formula & symmetry & method & result & measured \\
\hline
monoclinic NaSbS2 & - & vdW-DF-cx & heat of formation -0.73 eV/atom & - \\
rutile-type ZnF2 & - & r2SCAN-L & unit-cell parameter a 4.724 Å; lattice parameter c 3.146 Å & a = 4.72, c = 3.14 Å (rutile) \\
LiSrAlF6 & P-31c & HSE06 hybrid DFT & unit-cell parameter a 5.095 Å; lattice parameter c 10.290 Å & a = 5.084, c = 10.21 Å (LiCaAlF6 type) \\
BeAl2O4 & Pnma & r2SCAN+D3 & ε_s 8.6 & static permittivity 8.93 (chrysoberyl) \\
Fe2(SeO3)3 & P63/m & DFT (PBE) & mean atomic volume 15.4 Å³/atom & volume 14.04 Å³/atom (293 K, diffraction) \\
B2 CsBr & - & HSE06 hybrid DFT & heat of formation -1.90 eV/atom & formation enthalpy -405.8 kJ/mol (298.15 K, evaluated thermochemical data) \\
NaH3Se2O6 & P21/c & PBE0 & mean atomic volume 12.7 Å³/atom & - \\
paraelectric SbSI & Pnma & rVV10 & heat of formation -0.35 eV/atom & SbSI (phase not stated): formation enthalpy -25.4 kcal/mol (vapour pressure measurement) \\
GdFeO3 & Pnma & PBE0 & B_0 193 GPa & bulk modulus 182 GPa (GdFeO3-type perovskite, isothermal, from high-pressure compression) \\
A15 Nb3Au & - & revPBE & mean atomic volume 18.2 Å³/atom & volume 17.56 Å³/atom (diffraction) \\
cubic Laves phase GdAl2 & - & vdW-DF2 & single-crystal elastic constant C33 143 GPa; single-crystal elastic constant C44 47.8 GPa; single-crystal elastic constant C66 47.8 GPa & C44 64.61 GPa (4 K, measured elastic constants) \\
NaGe3P3 & Pmc21 & LAK & heat of formation -0.22 eV/atom & - \\
Eu & Im-3m & r2SCAN+rVV10 & mean atomic volume 41.7 Å³/atom & - \\
Pb5S2I6 & C2/m & optB88-vdW & heat of formation -0.64 eV/atom & - \\
SrIn2As2 & P63/mmc & r2SCAN+rVV10 & single-crystal elastic constant C33 97.7 GPa; single-crystal elastic constant C44 31.0 GPa; single-crystal elastic constant C66 35.0 GPa & - \\
orthorhombic SrPbO3 & Pnma & vdW-DF2 & calculated E_gap 0.63 eV & band gap 1.76 eV (optical) \\